According to r2SCAN, rhombohedral Cs2Cu3SnF12 [R-3m, #166] has a volume of 16.5 Å³ per atom. At the r2SCAN+U level, monoclinic Fr2CoO3 [C2/m, #12] shows a volume of 23.6 Å³ per atom. According to r2SCAN, Li3BiF6 [P-1] has a volume of 10.3 Å³ per atom. At the r2SCAN level, tetragonal HfGeTe [P4/nmm, #129] shows a volume of 23.8 Å³ per atom. Measurements on it find a volume of 21.22 Å³/atom (diffraction).